Computed values

Formula  Symmetry  System  observed  Functional  Remark  Result
YWN3  R3c  at 5 GPa  -  HSE06 hybrid DFT  -  calculated energy band gap 2.49 eV
Mo2O6TiV  R3, rhombohedral  +1.2% biaxial strain in the (0001) plane  -  r2SCAN meta-GGA  doubtful  lattice constant a 5.083 Å; cell length c 14.53 Å; theoretical density 5.925 g/cm³; mean nearest-neighbour (NN) spacing 2.021 Å; minimum distance from O to its nearest neighbors 1.961 Å; distance from oxygen to the furthest atom in its first coordination sphere 2.116 Å
Cd5SSe5Zn  R3, rhombohedral  -  -  GGA-PBEsol  -  lowest ω_opt(Γ) (< 0 if imaginary) 35.96 cm-1
F6NaOs  R-3, rhombohedral  -  -  r2SCAN meta-GGA  doubtful  reciprocal of the direction-averaged inverse hole effective mass 5.061 m₀
InCdBiBr6  P312  -  -  PET-OMAD-S (machine-learned potential)  -  elastic modulus C44 6.66 GPa; maximum phonon frequency at Γ (simulation cell) 148.0 cm-1; Poisson's ratio (Hill) 0.367; polycrystalline longitudinal sound velocity 2.244 km/s; vt (polycrystal) 1.029 km/s; Debye temperature from elastic constants 105.6 K
AgRh2Zn3  Cmmm, orthorhombic  -  -  HSE06 hybrid DFT  -  lowest ω_opt(Γ) (< 0 if imaginary) 85.50 cm-1
ordered CaMnSn0.75Ge0.25  I4mm, tetragonal  -  -  MACE-MPA-0 (machine-learned potential)  not the ground state; without LO-TO splitting  highest phonon wavenumber at q = 0 (without LO–TO splitting) 185 cm-1
NiSn  P63/mmc  +1.5% uniaxial strain along [0001]  unstrained NiSn (P63/mmc): volume 18.18 Å³/atom (diffraction)  WC  -  volume 16.8 Å^3/atom
dimagnesium tricarbide  C2/m, monoclinic  +3% biaxial strain in the (100) plane  -  r2SCAN meta-GGA  without LO-TO splitting  highest phonon wavenumber at q = 0 (without LO–TO splitting) 1720 cm-1
ZnIn2SnP4  I-42m  -  -  PBEsol+D3(BJ)  -  volume 23.2 Å^3/atom
Y2BiO2  I4/mmm  -  -  r2SCAN meta-GGA  -  volume 20.2 Å^3/atom
ordered Cd0.4Hg0.6S0.6Se0.4  Imm2, orthorhombic  -1.2% biaxial strain in the (001) plane  -  r2SCAN meta-GGA  -  calculated minimum direct band gap 0.187 eV
Ag2FrRbTe2  P-3m1, trigonal  at 3 GPa  -  r2SCAN meta-GGA  without LO-TO splitting  highest phonon wavenumber at q = 0 (without LO–TO splitting) 150 cm-1
barium trisulfide  P-42_1m, tetragonal  +0.5% biaxial strain in the (001) plane  -  r2SCAN meta-GGA  -  strain energy Es 0.243 meV per atom; average in-plane normal stress (+ tensile, − compressive) 0.413 GPa
calcium metavanadate  C2/m, monoclinic  +0.5% uniaxial strain along [001]  CaV2O6 (C2/m): a = 10.049, b = 3.671, c = 7.033 Å (powder XRD, on the paper's own axes)  r2SCAN meta-GGA  -  b 3.632 Å; cell length c 7.168 Å; theoretical density 3.090 g/cm³; mean nearest-neighbour (NN) spacing 1.774 Å; minimum distance from O to its nearest neighbors 1.621 Å; distance from oxygen to the furthest atom in its first coordination sphere 1.988 Å
AsAuO4  I-4, tetragonal  -  -  r²SCANh  -  calculated energy band gap 3.30 eV
Sc3AuO6  P-1  -  -  GGA-PBEsol  -  E_form -2.75 eV atom⁻¹
CaGeHfO5  C2/c, monoclinic  +1% biaxial strain in the (001) plane  -  RS-DDH+SOC  -  calculated energy band gap 6.54 eV
ordered Mg0.25Hg0.5Zn0.25Te  R3m, rhombohedral  -  -  HSE06 hybrid DFT  -  calculated energy band gap 0.74 eV
TiSi3C4  R3m  -  -  GGA-PBEsol  -  incompressibility 205 GPa
Cd2ZnSTe2  Imm2  -  -  r2SCAN meta-GGA  -  E_form -0.62 eV atom⁻¹
rock-salt lead monoselenide  -  -  volume 28.45 Å³/atom (120 K, diffraction)  rVV10  -  volume 30.5 Å^3/atom
Mg2SnTe3  P-3m1  -  -  PET-OMat-S (machine-learned potential)  -  incompressibility 43 GPa
N2Zn2Zr  P-3m1, trigonal  -  -  HSE06 hybrid DFT  -  volume 12.7 Å^3/atom
C2FeN2SSe  Cm, monoclinic  -  -  r2SCAN meta-GGA  not the ground state  net magnetization 0.57 μB/atom
HfMoTaW  Pm, monoclinic  -  -  TM  doubtful: it includes the strain energy of another functional's geometry  E_form 0.03 eV atom⁻¹
ordered Hf0.5Ti0.5Al  Cmmm, orthorhombic  -  -  GGA-PBEsol  -  calculated energy band gap 0.00 eV
Li2BaSrSb2  P-4m2  -  -  r2SCAN meta-GGA  -  average high-frequency dielectric constant 6.341; n_avg (long-wavelength limit, mean over directions) 2.518
CuLiSc2Se4  I-42m, tetragonal  +3.6% shear strain between [100] and [001]  -  HSE06 hybrid DFT  -  calculated energy band gap 2.62 eV
HgZnSe2  Cm  at 2 GPa  -  WC  -  volume 25.4 Å^3/atom
CaMn2P2  P-3m1, trigonal  +1.5% uniaxial strain along [0001]  unstrained CaMn2P2 (P-3m1): ordered moment 4.2 μB (single crystal, for Mn, 6 K, single-crystal neutron diffraction)  r2SCAN meta-GGA  -  DOS within ~0.2 eV of EF 0.651 states/eV per atom; electron spin polarization in an energy window around EF -13.03 %; largest single-site spin moment (m_max) 3.011 Bohr magnetons; strain energy Es 1.304 meV per atom; uniaxial stress (+ tensile, − compressive) 1.541 GPa
BaBiSe3  C2/m, monoclinic  -  -  PET-OMat-S (machine-learned potential)  -  lowest ω_opt(Γ) (< 0 if imaginary) 28.97 cm-1